NaBaLaBr6 (space group P3), +0.5% biaxial strain in the (0001) plane by M08-HX => calculated Eg 7.15 eV
RuNi3Cu4 (space group Cmm2), +3.38% shear strain between [010] and [100] by OFR2 => calculated Eg 0.00 eV
SiP2 (space group Pa-3), with the lattice vectors of GeP2 by TM => calculated Eg 0.00 eV; vs expt.: unstrained SiP2 (Pnma): optical gap = 2.06 eV (5.5 K, A-exciton photoluminescence)
NbWMo (space group C2/m) by DFT (PBEsol) => calculated Eg 0.00 eV